Simulation summary

When Sn4SSe3 (space group Pmmm) is calculated with DFT (PBEsol), the computed band-gap energy is 0.00 eV. When Sn4SSe3 (alloy, Pnma) is measured, the band gap is 0.99 eV (77 K).
When MgSn₅O₆ (space group No. 99) is calculated with MS2, the computed band-gap energy is 0.30 eV.
We ran DFT-LDA on NaCsTe (space group P4/nmm) and found that its computed band-gap energy is 1.24 eV.
We ran rev-vdW-DF2 on AgNO₂ (space group No. 44) (-1.2% [100] uniaxial strain) and found that its computed band-gap energy is 1.11 eV.
When Sn₂Sb₂Se₅ (space group No. 8) is calculated with HSE06 hybrid DFT, the computed band-gap energy is 0.00 eV.
We ran DFT (PBEsol) on Mg5Cd2O7 (space group C2/m) (-3% biaxial strain in the (001) plane, other dimensions held) and found that its computed band-gap energy is 1.82 eV.
We ran PBE0@PBE on K2SnWF12 (space group Cmmm) and found that its computed band-gap energy is 5.44 eV.
When Ga₅AlP₆ (space group No. 8) ([001]–[010] shear strain: +0.75%) is calculated with HSE06@PBE, the computed band-gap energy is 2.29 eV.
When GaBP₂ (space group No. 156) (+1% (0001) biaxial strain) is calculated with GW (G0W0@PBEsol), the computed band-gap energy is 1.08 eV.
We ran HSE06@PBE on HfGeSi₂O₈ (space group No. 35) and found that its computed band-gap energy is 4.60 eV.
When K2AgSbCl6 (space group Fm-3m) (at 1 GPa) is calculated with HSE03, the computed band-gap energy is 1.77 eV.
We ran PBE0 on rutile MgF2 (space group P42/mnm) and found that its computed band-gap energy is 9.98 eV. Measurements on it find an optical gap of 11.8 eV (single crystal).
We ran DFT (PBEsol) on CdHg₃S₃Te (space group No. 156) and found that its computed band-gap energy is 0.00 eV.
We ran DFT (PBEsol) on Zr3Al3C5 (space group P63/mmc) (at 6 GPa) and found that its computed band-gap energy is 0.00 eV. When Zr3Al3C5 (P63/mmc) at ambient pressure is measured, the band gap is 0 eV (metallic, no gap).
We ran HSE03 on YGaO₃ (space group No. 185) (keeping the ScGaO₃ lattice) and found that its computed band-gap energy is 5.22 eV.
When an atomically thin sheet of Bi₂Te₃ is calculated with PBE+D3, the computed band-gap energy is 1.06 eV.